DFT results

cubic CaAlF6 [Fm-3m, cubic] | DFT-PBEsol | frequency of the lowest Γ-point optical mode (negative values denote imaginary frequencies) 43.22 1/cm
orthorhombic palladium phosphide sulfide (PdPS) [Pbcn, orthorhombic], freestanding sheet, 2L | HSE06+D3 | computed energy gap 2.1 eV [lab value: bulk PdPS (Pbcn): band gap = 1.45 eV]
tetragonal NiAgIn4 [P4/mmm, tetragonal], neutral missing In atom, 24-atom simulation cell, with respect to the elemental phases | PET-OMat-S (machine-learned potential) | formation enthalpy 1.3 eV
orthorhombic Ca3Pt3Cu [Cmcm, orthorhombic], neutral missing Ca atom (14-fold site), 42 atoms per supercell | DFT-r2SCAN | mean outward relaxation of the nearest neighbours around the defect -0.027 Å | maximum atomic displacement in the host lattice 0.205 Å
tetragonal RhCo4Ga5 [P4/mmm, tetragonal] | PET-OMat-S (machine-learned potential) | bulk modulus B_0 170 GPa
Rb2NbBr2I4 [C2/m] | BEEF-vdW (remark: doubtful: it includes the strain energy of another functional's geometry) | E_form -1.3 eV atom⁻¹
orthorhombic TlGaO2 [Ima2, orthorhombic], In dopant on a Tl site, 1 out of 8 | DFT-r2SCAN | a 5.778 Å | cell parameter along the b axis 8.070 Å | cell parameter along the c axis 5.357 Å | average of the 3 shortest interatomic distances from the doping site 2.391 Å | volume change per atom -0.552 %
CsKMgCdSb2 [Pmm2] | DFT-PBEsol | computed energy gap 0.3 eV
trigonal zirconium molybdate (ZrMo2O8) [P-3m1, trigonal] | r²SCAN+D3(BJ) | a 5.909 Å | cell parameter along the c axis 5.695 Å
monoclinic InAl2N3 [Cc, monoclinic], neutral missing N atom (site 1 of 3), 36-atom simulation cell, with respect to the elemental phases | PET-OMat-S (machine-learned potential) | formation enthalpy 2.4 eV
monoclinic iron(II) fluoride (FeF2) [C2/m, monoclinic], (110) surface plane, 9.2 Å thick film | HISS (remark: not the ground state) | computed energy gap 4.1 eV
rhombohedral Ta2Co3Au2(0001) [R-3m, rhombohedral], 13.3 Å thick film | MACE-MPA-0 (machine-learned potential) | E_surf 1.2 J m-2
Cs2Al2P2S [C2/m], (010) surface, 9.9 Å film | DFT-PBEsol | E_surf 0.5 J m-2
tetragonal Hf2CN(100) [P4/nmm, tetragonal], 8.0 Å thick film | DFT-HSE06 (remark: doubtful: it includes the strain energy of another functional's geometry) | E_surf 3.5 J m-2
cubic DyAl3(111) [Pm-3m, cubic], 4.9 Å thick film | DFT-r2SCAN | workfunction 3.2 eV
NbW3 [P42/mmc], neutral Nb vacancy, 32-atom cell | DFT-PBEsol | DOS near E_F (about ±0.4 eV) 0.674 states/eV per atom
tetragonal Mg4Au5Cu [P4/mmm, tetragonal], Mn dopant on a Mg site (14-fold site), dopant: Mn, 12.5% | DFT-r2SCAN (remark: doubtful: the k-mesh, or the interpolation on it, may be too coarse) | a 3.270 Å | cell parameter along the c axis 15.66 Å
tetragonal CaCoF4 [I41/a, tetragonal] | r²SCAN+rVV10 | E_form -3.3 eV atom⁻¹
trigonal CsScCdCl6(11-20) [P312, trigonal], 10.0 Å thick film | MS-PBEl | valence band maximum below the vacuum level 7.4 eV
B3 magnesium selenide, Cr dopant on a Mg site, dopant: Cr, 12.5% | r²SCAN+SOC | net magnetic moment of the simulation cell (spin only) 4.001 Bohr magnetons | maximum atom-resolved spin moment 3.789 Bohr magnetons | highest atom-resolved orbital moment m_L in absolute value 0.014 Bohr magnetons
monoclinic TaWMo2Se8 [Cm, monoclinic], neutral Mo self-interstitial, 24 atoms per supercell | DFT-HSE06 (remark: doubtful: the cells may differ in a second way, such as a distortion that only some of them made, so their differences needn't come from the stated change) | DOS near E_F (about ±0.4 eV) 0.098 states/eV per atom
tetragonal magnesium germanide (Mg2Ge) [P4/nmm, tetragonal], Pb dopant on a Mg site (12-fold site), 1 out of 16 | DFT-PBEsol | DOS near E_F (about ±0.4 eV) 0.280 states/eV per atom
hexagonal Zr2PbC(11-20) [P63/mmc, hexagonal], 6.7 Å thick film | r²SCAN+SOC | workfunction 3.3 eV
monoclinic LaNiO3(010) [C2/c, monoclinic], 10.9 Å thick film | DFT-HSE06 | computed energy gap 0.0 eV [lab value: bulk LaNiO3 (phase not stated): band gap = 0 eV (metallic, no gap)]
hexagonal LaPtPdIn [P63mc, hexagonal] | PET-OMAD-S (machine-learned potential) | frequency of the lowest Γ-point optical mode (negative values denote imaginary frequencies) 46.04 1/cm
ScPdSi, (11-20) film, about 11 Å thick (on the ordered crystal's own axes), with Au for the outermost Pd | HSEsol | computed energy gap 0.0 eV
tetragonal Y2Sn3Sb [I41/amd, tetragonal], Al dopant on a Sn site (12-fold site), 1 out of 12 | DFT-HSE06 (remark: doubtful: it includes the strain energy of another functional's geometry) | substitutional energy 0.6 eV
orthorhombic BaAgSi(100) [Immm, orthorhombic], 6.7 Å thick film | r²SCAN+SOC | DOS near E_F (about ±0.2 eV) 0.633 states/eV per atom
orthorhombic CdZnSeTe [Pmn21, orthorhombic] | DFT-HSE06 | computed largest spacing between adjacent energy levels near the Fermi level 1.263 eV | computed occupied-unoccupied gap 1.263 eV
tetragonal ZrPdAg [P4/nmm, tetragonal], W dopant on a Zr site, 1 out of 8 | DFT-r2SCAN | a 3.363 Å | cell parameter along the c axis 9.486 Å | average of the 14 shortest interatomic distances from the doping site 3.056 Å | volume change per atom -1.907 %
trigonal Hf3TiS4Se4 [P-3m1, trigonal] | optB88-vdW | computed occupied-unoccupied gap 0.000 eV
cubic RbKMnF6(110) [F-43m, cubic], 5.9 Å thick film | DFT-HSE06 | conduction band minimum below the vacuum level 3.7 eV